DFT results

orthorhombic TiSnSb (Fddd, orthorhombic) by r2SCAN meta-GGA -> E_p,mid/E_p,max of the three principal plasma energies 1, α_sol (flat surface) 43 %, visible light transmission (VLT) at 10 nm film thickness 19 %, localised surface plasmon Q factor (−ε_1/ε_2) for 633 nm light 0.00, optical reflectance for 633 nm light 53 %, ΔR between polarizations at 633 nm 9 points
ZnAl2SnP4 (I-42m) by Boltzmann equation in r2SCAN -> fraction of the phonon thermal conductivity carried by interband tunneling at 300 K (r2SCAN BTE) 0.31 %, κ_ph anisotropy ratio (max/min, 300 K, r2SCAN-BTE) 1.34, 300 K lattice thermal conductivity (LTC) in the lowest-κ direction from r2SCAN Boltzmann transport calculations 27.85 W m⁻¹ K⁻¹, average frequency-normalised phonon linewidth at 300 K (Boltzmann transport, r2SCAN) 0.59 %, average κ_L at 300 K (BTE, r2SCAN) 34.12 W m⁻¹ K⁻¹, direction-averaged κ_L (r2SCAN, 300 K, 20 nm grains) 4.99 W m⁻¹ K⁻¹
ilmenite-type CuVO3 (R-3) by r2SCAN+rVV10 -> mean linear thermal expansion coefficient at 300 K within the full quasi-harmonic approximation (r2SCAN) 13.8 ppm/K, percentage of the positive CTE contribution offset by negative-Grüneisen modes at 300 K (r2SCAN) 0.00 %
LaCuO3 (R-3c) by linear response in r2SCAN -> e-ph coupling parameter λ from the r²SCAN meta-GGA 0.40
MgCd2O3 (Cmc21), temperature: 300 by HSE06 hybrid DFT -> lattice part of the thermal conductivity parallel to c at 300 K (Boltzmann transport theory, HSE06 hybrid DFT) 13.22 W m⁻¹ K⁻¹
hexagonal Zr₅Pb₃ (P6₃/mcm, hexagonal) by r2SCAN meta-GGA -> E_f -0.38 eV/atom; vs observed: formation enthalpy = -404 kJ/mol, or -0.524 eV per atom (give or take 0.032, by direct synthesis calorimetry)
YSc3O6 (P21/m) by r2SCAN with the gap of HSE06, with independent particles -> largest principal refractive index in the long-wavelength limit 2.07, effective single-oscillator energy 9.6 eV
rhombohedral Y₆TeO₁₂ (R-3, rhombohedral) by r2SCAN meta-GGA -> incompressibility 154 GPa